Computed values

Compound & Symmetry & System & Functional & Remark & Result & experimental value \\
\hline
S & Pnnm & - & diffusion Monte Carlo on cohesion (with LDA's fixed nodes, against r²SCAN+rVV10) & - & correction by diffusion Monte Carlo to the cohesive energy -0.17 eV per atom & - \\
BaAg2SiS4 & I222 & - & r²SCAN & - & volume 23 Å³ per atom & - \\
tetragonal gadolinium telluride (Gd₄Te₇) & P-4m2 & - & r²SCAN & the magnetic order is undecided & net magnetic moment 2.6 μB per atom & - \\
orthorhombic Ba₁₀Cu₁₅Gd₄O₃₅Y & Pmmm & - & r²SCAN & - & bulk modulus 127 GPa & - \\
monoclinic CaAl₂O₄ (calcium monoaluminate) & P2₁/c & - & HSE06 & - & calculated least direct gap 6.30 eV & - \\
CrTe3 & P21/c & - & r²SCAN & - & formation energy -0.3 eV per atom & - \\
ZrTiSb & I4/mmm & - & r²SCAN & - & formation energy -0.7 eV per atom & - \\
monoclinic CaF₈Sb₂ & C2/m & - & r²SCAN+rVV10 & - & formation energy -3.0 eV per atom & - \\
orthorhombic Zr-Rh compound Zr₅Rh(201) surface & Cmcm & - & r²SCAN & - & surface energy 1.8 J/m² & - \\
ScPtBi & F-43m & - & r²SCAN & - & relative energy of the ZrBeSi-type form 356 meV per atom & - \\
tetragonal strontium iridium boride (SrIr₄B₄) & P4₂/n & - & r²SCAN & - & formation energy -0.5 eV per atom & - \\
SrLaMgRuO6 & Pc & (11-2) surface & r²SCAN & may be polar & surface energy 1.5 J/m² & - \\
C & Fd-3m & - & HSE06 & - & calculated band gap 5.3 eV & band gap 5.5 eV (diamond, 300 K) \\
triclinic cobalt titanium selenide (CoTi₅Se₁₀) & P-1 & - & r²SCAN & - & formation energy -1.2 eV per atom & - \\
cubic Ti-Fe compound TiFe & Pm-3m & - & r²SCAN & - & density 6.79 g/cm³; energy above competing phases -49 meV/atom; cohesive energy 4.90 eV/atom; states at Fermi level 0.19 per eV per atom & density 6.5 g/cm³ (298 K, as-cast) \\
cubic scandium titanium oxide (Sc₂Ti₂O₇) & Fd-3m & - & G0W0 from r²SCAN & - & calculated excess of the least direct gap over the band gap by G0W0, before the exciton 0.04 eV & - \\
tetragonal barium platinum arsenide (BaPt₂As₂) & I4/mmm & - & r²SCAN & - & density 10.71 g/cm³; energy above competing phases 54 meV/atom; cohesive energy 4.69 eV/atom; states at Fermi level 0.40 per eV per atom & - \\
monoclinic BaCaO₁₂P₄ & P2₁/c & - & HSE06 & - & calculated band gap 7.7 eV & - \\
Li2Fe(CO3)2 & P21/c & - & HSE06 & - & calculated least direct gap 4.27 eV; density 2.22 g/cm³ & - \\
anti-Ruddlesden-Popper OP₂Sr₄ & - & - & AFQMC on cohesion (against r²SCAN+rVV10) & - & correction by AFQMC to the cohesive energy -0.26 eV per atom & - \\
GaNTi₂ MAX phase(20-21) surface & - & - & r²SCAN & - & surface energy 1.9 J/m² & - \\
Na2Mg(CO3)2 & R-3 & (01-18) surface & r²SCAN & - & surface energy 0.4 J/m² & - \\
orthorhombic Al₂ILiTe₃ & Pma2 & - & r²SCAN+rVV10 & - & calculated band gap 2.1 eV & - \\
orthorhombic AsBiCa₂O₆ & Cmc2₁ & - & HSE06 & - & calculated band gap 4.5 eV & - \\
antiperovskite Co₃InN & - & - & r²SCAN & - & formation energy 0.0 eV per atom & - \\
orthorhombic Mg-Hf-Ni compound Mg₃Hf₂Ni₂ & Cmmm & - & r²SCAN & - & density 6.91 g/cm³; energy above competing phases 29 meV/atom; cohesive energy 4.14 eV/atom; states at Fermi level 0.41 per eV per atom & - \\
Ca2RuH6 & Fm-3m & - & r²SCAN, from the elastic constants & - & longitudinal sound speed of a polycrystal 6.01 km/s; shear sound speed of a polycrystal 3.66 km/s; Debye temperature from the elastic constants 552 K & - \\
K2AlH5 & P4/mmm & - & r²SCAN & - & net magnetic moment 0.0 μB per atom & - \\
orthorhombic Mg₅SSe₄(105) surface & Immm & - & r²SCAN & - & surface energy 0.4 J/m² & - \\
orthorhombic yttrium nickelate & - & - & r²SCAN & - & density 6.19 g/cm³; energy above competing phases -50 meV/atom; cohesive energy 5.98 eV/atom; states at Fermi level 0.11 per eV per atom & - \\
alpha-AlCe₃ & - & - & r²SCAN & - & volume 26 Å³ per atom & volume 29.27 Å³/atom (diffraction) \\
monoclinic Ag-Al compound Ag₆Al₅(601) surface & Cm & - & r²SCAN & - & surface energy 0.8 J/m² & - \\